| crystal | functional | average volume per atom [Å^3/atom] | expt. |
|---|---|---|---|
| β-gallia | AM05 | 10.7 | volume 10.44 Å³/atom (273 K, diffraction) |